* MnP-type PdGe [Pnma]: BEEF-vdW cell volume per atom 17.0 Å³/atom; vs measured: volume 15.75 Å³/atom (diffraction)
* monoclinic AuTeI [P21/c]: BEEF-vdW cell volume per atom 37.5 Å³/atom; vs measured: volume 32.36 Å³/atom (diffraction)
* tetragonal Nd10OSe14 [I41/acd]: AM05 cell volume per atom 24.8 Å³/atom; vs measured: volume 25.10 Å³/atom (293 K, diffraction)
* orthorhombic CaSiN2 [Pbca]: rVV10 cell volume per atom 12.4 Å³/atom; vs measured: volume 12.11 Å³/atom (150 K, diffraction)
* orthorhombic BaSi2O5 [Pnma]: r2SCAN0 cell volume per atom 14.9 Å³/atom; vs measured: volume 15.05 Å³/atom (diffraction)
* β-Ti3Au [Pm-3n]: DFT (PBEsol) cell volume per atom 16.0 Å³/atom; vs measured: volume 16.54 Å³/atom (diffraction)
* half-Heusler TiNiSn [F-43m]: DFT (PBEsol) cell volume per atom 16.9 Å³/atom; vs measured: volume 17.47 Å³/atom (diffraction)
* Ti2AlN [P63/mmc]: SCAN cell volume per atom 13.0 Å³/atom
* orthorhombic Ba2YInSe5 [Cmc21]: LAK cell volume per atom 31.7 Å³/atom; vs measured: volume 29.37 Å³/atom (153 K, diffraction)
* NaCl-type CeS: r2SCAN+D3 cell volume per atom 24.1 Å³/atom; vs measured: volume 24.11 Å³/atom (diffraction)
* chalcopyrite CuAlS2 [I-42d]: revPBE cell volume per atom 19.2 Å³/atom; vs measured: volume 18.57 Å³/atom (diffraction)
* perovskite GdMnO3: DFT (PBEsol) cell volume per atom 11.2 Å³/atom; vs measured: volume 11.59 Å³/atom (diffraction)
* chalcopyrite CdSnAs2 [I-42d]: DFT (PBEsol) cell volume per atom 28.0 Å³/atom
* 1T-PtS2 [P-3m1]: B3LYP (remark: it relaxed far from the starting structure) cell volume per atom 34.8 Å³/atom; vs measured: volume 18.26 Å³/atom (diffraction)
* monoclinic Pb5S2I6 [C2/m]: vdW-DF2 cell volume per atom 41.1 Å³/atom; vs measured: volume 35.26 Å³/atom (diffraction)
* rock-salt BaTe [Fm-3m]: B3LYP cell volume per atom 45.8 Å³/atom; vs measured: volume 42.62 Å³/atom (diffraction)
* tetragonal NaYTe4O10 [P42/nbc]: revPBE cell volume per atom 18.5 Å³/atom; vs measured: volume 16.82 Å³/atom (298 K, diffraction)
* sinoite (Si2ON2): rVV10 cell volume per atom 12.1 Å³/atom; vs measured: volume 11.81 Å³/atom (diffraction)
* cubic KI [Fm-3m]: optB88-vdW cell volume per atom 43.2 Å³/atom; vs measured: volume 44.09 Å³/atom (diffraction)
* GGG (Gd3Ga5O12): r2SCANh cell volume per atom 11.8 Å³/atom; vs measured: volume 11.87 Å³/atom (diffraction)
* monoclinic TlGaSe2 [C2/c]: vdW-DF2 cell volume per atom 32.1 Å³/atom; vs measured: volume 28.00 Å³/atom (diffraction)
* ferroelectric NaNO2: r2SCAN0 cell volume per atom 12.8 Å³/atom; vs measured: volume 13.83 Å³/atom (diffraction)
* hexagonal K3SmGa3B12S12I [P6322]: optB88-vdW cell volume per atom 20.9 Å³/atom; vs measured: volume 21.05 Å³/atom (293 K, diffraction)
* orthorhombic Rb2CuCl4 [Cmce]: r2SCAN+rVV10 cell volume per atom 27.5 Å³/atom; vs measured: volume 28.70 Å³/atom (diffraction)
* monoclinic TlAsSe2 [P21/c]: SCAN cell volume per atom 28.5 Å³/atom; vs measured: volume 27.29 Å³/atom (293 K, diffraction)
* C14 ScMn2: rVV10 cell volume per atom 14.1 Å³/atom
* hexagonal PbTaSe2 [P-6m2]: HSE06 hybrid DFT cell volume per atom 24.2 Å³/atom; vs measured: volume 23.96 Å³/atom (diffraction)
* Na2B8O13 [P21/c]: LAK cell volume per atom 10.3 Å³/atom; vs measured: volume 10.70 Å³/atom (diffraction)
* CrB-type NiB: B3LYP cell volume per atom 8.1 Å³/atom; vs measured: volume 8.02 Å³/atom (diffraction)
* monoclinic Ba2V2Te2O11 [P21/m]: AM05 cell volume per atom 16.4 Å³/atom; vs measured: volume 16.18 Å³/atom (293 K, diffraction)
* pyrochlore Y2Ti2O7 [Fd-3m]: revTPSS cell volume per atom 11.8 Å³/atom; vs measured: volume 11.70 Å³/atom (293 K, diffraction)
* FeSi-type OsSi [P213]: revTPSS cell volume per atom 13.2 Å³/atom; vs measured: volume 13.22 Å³/atom (diffraction)